When triclinic Cr₃SbP₆O₂₄ in P1 is calculated with r2SCAN+U, the hole mass (at 20° from the normal to the bc plane) is 3.6 m_e, the hole mass (at 19° from [01−1]) is 11 m_e and the hole mass (at 6° from [011]) is 19 m_e.
When Co(SCN)2 in C2/m is calculated with r2SCAN+rVV10, the electron mass within layers is 4.9 m_e, the electron density of states mass is 5.7 m_e, the effective density of conduction states at 300 K is 3.4e+20 per cm³, the distance to the next conduction band of its spin is 0.11 eV, the hole mass is 3.1 m_e and the hole mass within layers is 2.1 m_e.
We ran DFT-r2SCAN on tetragonal Mn₃Cr₄ in I4/mmm and found that its volume is 14.0 Å³/atom.
When (C4H6O6)(C4H4N2) in P1 is calculated with r2SCAN+rVV10, the energy above hull is 233 meV/atom, the cohesive energy is 4.81 eV/atom and the density is 1.67 g/cm³.
We ran DFT-r2SCAN on monoclinic HfYLa₂P₄ in P2/m and found that its colour CIELAB (L*) is 67, its colour CIELAB (a*) is -1, its colour CIELAB (b*) is -1 and its colour CIELAB (C*) is 2.
When KLiPu2Cl8 in P2/m is calculated with r2SCAN+U, the field gradient Vzz (K) is -1.68 ×10²¹ V/m², the field gradient's asymmetry (K) is 0.30, the quadrupole coupling size (K) is 2.45 MHz, the highest NQR line (K) is 1.24 MHz, the field gradient Vzz (Li) is 0.114 ×10²¹ V/m² and the field gradient's asymmetry (Li) is 0.26.
We ran DFT-r2SCAN on Ni5Ge2 in Cccm and found that its electrons per atom (filled shells, Ni 3d) is 8.9, its band centre from the Fermi level (filled shells, Ni 3d) is -2.02 eV, its electrons per atom (filled shells, Ge 4s) is 1.5, its band centre from the Fermi level (filled shells, Ge 4s) is -9.82 eV, its electrons per atom (filled shells, Ge 4p) is 3.1 and its band centre from the Fermi level (filled shells, Ge 4p) is -4.66 eV.
We ran DFT-r2SCAN on orthorhombic AuY₄S₂ in Cmcm and found that its states at Fermi level with spin-orbit coupling is 0.44 per eV per atom.
We ran DFT-r2SCAN on Pd7Pt3 in C2/m and found that its states at the Fermi level is 1.47 per eV per atom.
When trigonal FrAlS₂O₈ in P-3 is calculated with DFT-r2SCAN, the electron mass (in the ab plane) is 0.47 m_e and the electron mass (along c) is 0.58 m_e.
We ran DFT-r2SCAN on hexagonal Ga₂Co₃Ca in P6/mmm and found that its quadrupole coupling size (Ga) is 48.1 MHz and its highest NQR line (Ga) is 24.0 MHz.
When C14H11IN2S in P-1 is calculated with r2SCAN+rVV10 shifted to the HSE06 gap, the onset of direct absorption at 1 per μm is 3.61 eV, the theoretical onset above band gap is 0.24 eV, the onset of direct absorption at 10 per μm is 3.74 eV, the direct absorption at 589 nm is 0.00 per μm and the efficiency of an ideal solar cell 0.5 μm thick by direct absorption is 1.0 %.
When monoclinic NiCr₃P₄O₁₆ in Pm is calculated with r2SCAN+U, the electron density of states mass is 6.7 m_e, the effective density of conduction states at 300 K is 4.3e+20 per cm³, the distance to the next conduction band of its spin is 2.06 eV, the hole mass is 11 m_e, the hole density of states mass is 12 m_e and the effective density of valence states at 300 K is 1e+21 per cm³.
We ran DFT-HSE06 on orthorhombic CuLi₃Se₂ in Ibam and found that its theoretical band gap is 3.12 eV.
We ran DFT-r2SCAN on CaAuGa in P-6m2 and found that its volume is 21.8 Å³/atom. When CaAuGa (Pnma) is measured, the volume is 21.31 Å³/atom (diffraction).
When KCuRuF6 in C2 is calculated with DFT-r2SCAN, the mean Bader charge (K) is 0.92 e, the mean Bader charge (Cu) is 1.30 e, the mean Bader charge (Ru) is 1.87 e and the mean Bader charge (F) is -0.68 e.